Within DFT-LDA, SiO₂ (space group No. 180) (remark: without LO-TO splitting) is found to have a highest zone-center phonon frequency of 1190 cm-1. When SiO2 (P42/mnm) is measured, the highest zone-centre phonon is 966.2 cm⁻¹ (Raman).
Within r²SCAN+D4, wurtzite AlSb (+1% equibiaxial strain in (11-20)) is found to have an energy relative to the unstrained cell of 2.149 meV/atom and a mean in-plane stress, positive in tension of 1.175 GPa.